Simulation summary

According to r²SCAN, Sr$_{2}$La$_{2}$CuO$_{2}$N$_{2}$ (#139) has a specific surface energy of the easiest face in its most favourable termination of 0.51 J/m^2. At the r²SCAN level, the (110) surface of Li4BaSrCaSi2N6 (C2) shows a surface energy γ of 1.1 J/m^2. According to HSEsol, Sr$_{7}$Sc$_{16}$CrSe$_{32}$ (#2) (remark: the magnetic order is undecided) has a net magnetic moment μ of 0.1 μB/atom. According to r²SCAN+U, FeOF (Pnma) has a bulk modulus K of 104 GPa. At the r²SCAN level, the (20-3) surface of TaWFeCoGeSi (P1) (no spin) (remark: may be polar) shows a surface energy γ of 3.0 J/m^2. At the r²SCAN level, Li$_{3}$NbS$_{4}$ (#215) shows a net magnetic moment μ of 0.0 μB/atom. According to r²SCAN+U, CrSb$_{2}$O$_{6}$ (#15) has a crystallographic density D$_{x}$ of 6.24 g/cc and a ΔE vs. competing phases of 14 meV atom⁻¹. At the r²SCANh level, Mo$_{3}$ReAsTe$_{7}$ (#6) shows a calculated band-gap energy of 0.2 eV. At the r²SCAN level, BaZn(PO4)F (Pna21) shows a cell volume per atom of 16 Å³ per atom. According to RPBE, the (10$\bar{1}$2) surface of Hf$_{2}$Co$_{3}$Ga (#194) (remark: on (10−12), next to Co and Hf) has a dissociative adsorption barrier of gas-phase N$_{2}$ (RPBE) of 0.26 eV, an activation barrier E$_{a}$ for N$_{2}$(ads) dissociation calculated with the RPBE functional of 1.04 eV and a RPBE energy of the N$_{2}$ dissociation transition state relative to the gas-phase molecule and clean surface of 0.26 eV. At the r²SCAN+rVV10 level, Na$_{5}$VWSe$_{8}$ (#5) shows an elastic shear modulus of 6 GPa and a Young's modulus of 17 GPa. According to r²SCAN, the (0001) surface of InNbBO3N (P3) has a surface energy γ of 0.0 J/m^2. At the TASK level, CaAlSiN$_{3}$ (CASN) (#9) shows a calculated band-gap energy of 4.7 eV. In the lab, CaAlSiN3 (orthorhombic, Cmc21) shows a band gap of 4.91 eV. At the r²SCAN with the RPA's correction level, a neutral Pt vacancy in LaPt3Ga2 (P6/mmm) shows a RPA-corrected platinum vacancy formation energy of 2.06 eV. At the HSE level, CsNaLa$_{2}$Th$_{5}$Sb$_{8}$ (#164) shows a calculated band-gap energy of 0.0 eV. At the r²SCAN level, TaWMo (I4mm) shows a net magnetic moment μ of 0.0 μB/atom. According to r²SCAN+U, La$_{4}$V$_{3}$SiO$_{16}$ (#5) (remark: the magnetic order is undecided) has a net magnetic moment μ of 0.0 μB/atom. According to r²SCAN, Li$_{2}$MnTe$_{2}$ (#164) has a net magnetic moment μ of 0.0 μB/atom. At the r²SCAN level, Zr4C3Te2 (P-3m1) shows a cell volume per atom of 18 Å³ per atom. At the r²SCAN level, Mg7MnGa8Al8O32 (C2) (remark: the magnetic order is undecided) shows a largest atom-resolved magnetic moment of 4.10 μ_B, a saturation magnetization of 0.11 T and a ferromagnetic stabilization energy relative to the lowest competing magnetic order of 0.0 meV per magnetic atom. According to HSE, GdNbO$_{4}$ (gadolinium niobate) (#141) has a calculated smallest valence-to-conduction band separation at the same k-point of 5.73 eV. In the lab, GdNbO4 (C2/c) shows an optical gap of 4.93 eV (from a fit that allows for excitons, at an unstated temperature, by diffuse reflectance, on a powder). At the r²SCAN level, the (130) surface of BaLa$_{2}$O$_{4}$ (#63) shows a surface energy γ of 0.6 J/m^2. According to r²SCAN, Fe$_{3}$InTe$_{3}$ (#11) has a cell volume per atom of 23 Å³ per atom. According to r²SCAN, Ba$_{8}$La$_{4}$Cu$_{3}$O$_{6}$N$_{6}$ (#71) has a crystallographic density D$_{x}$ of 6.27 g/cc, a ΔE vs. competing phases of 31 meV atom⁻¹, a cohesion energy of 5.07 eV per atom and a DOS(E$_{F}$) of 0.13 per eV per atom.